With HSE, we obtain for tetragonal AgAuZr2 (P4/mmm) a calculated bandgap energy of 0.00 eV.

With GGA-PBEsol, we obtain for Zn4Se3SF4 (P1) an effective mass of electrons of 0.54 m0.

Calculations on rhombohedral Zr6CSb (R-3) (lattice fixed to that of Ti6CSb) with GGA-PBEsol yield a resistivity ρ at 300 K of 76.6 uOhm cm.

With GGA-PBEsol, we obtain for MgLaAgSi2 (F222) an average volume per atom of 19.8 Å³/atom.

Calculations on orthorhombic Al2GaP3 (Imm2) (under 8 GPa) with PET-OMAD-S (machine-learned potential) yield an average volume per atom of 18.7 Å³/atom.

Calculations on trigonal ordered GaP0.5As0.25Sb0.25 (P3m1) with GFN1-xTB (tight binding) (remark: without LO-TO splitting) yield a highest Γ-point phonon frequency of 333 cm^-1.

With HISS, we obtain for rhombohedral Zr3N2 (R-3m) (under 4.5 GPa) (remark: doubtful: the average over energy may be far from the value at the Fermi level itself, and can even change the other way) a mean density of states in a window of roughly ±0.2 eV centred on EF of 0.242 states/eV per atom.

With r²SCAN, we obtain for tetragonal ZnPb4S5 (I-4m2) an effective mass of electrons of 0.58 m0.

With r²SCAN, we obtain for BaSr2CaO4 (Cmmm) (-1.6% biaxial strain in the (001) plane) a lowest optical phonon frequency at Γ (imaginary shown as negative) of 85.65 cm^-1, an average electronic part of the relative permittivity of 3.685 and a long-wavelength index of refraction (isotropic average) of 1.920.

Experiment gives unstrained ScGdO3 (Pnma) a highest zone-centre phonon of 669 cm⁻¹ (single crystal, polarized Raman scattering at room temperature). Calculations on orthorhombic ScGdO3 (uniaxial strain ε = -2% along [001]) with MACE-MPA-0 (machine-learned potential) (remark: without LO-TO splitting) yield a highest Γ-point phonon frequency of 637 cm^-1.

With HSE, we obtain for orthorhombic SnInAu (Ima2) a mean density of states in a window of roughly ±0.2 eV centred on EF of 0.366 states/eV per atom.

Calculations on monoclinic ordered Cs0.5Rb0.5KAuSb (Pm) ((001) biaxial strain, ε = -0.5%) with PET-MAD-S 1.6 (machine-learned potential) yield an average volume per atom of 37.0 Å³/atom.

Calculations on trigonal Al5GaN6 (P3m1) (uniaxial [0001] strain of -3%, laterally clamped) with GGA-PBEsol yield an E_strained − E_unstrained of 13.48 meV atom⁻¹ and a σ_uniaxial (tensile > 0) of -13.52 GPa.

Calculations on rhombohedral SnCaAg2Cl6 (R3) with GGA-PBEsol yield a K0 of 39 GPa.

With r²SCAN, we obtain for hexagonal CuSn (P6/mmm) a mass density of 7.901 g cm⁻³, a mean nearest-neighbour (NN) spacing of 2.716 Å, an a-axis length of 5.380 Å, a c-axis length of 4.585 Å and a minimum pair distance r_min around Sn sites of 2.690 Å.

With GGA-PBEsol, we obtain for orthorhombic ordered Mo0.5W0.5O3 (Pma2) (remark: doubtful) an average electronic part of the relative permittivity of 6.030 and a long-wavelength index of refraction (isotropic average) of 2.456.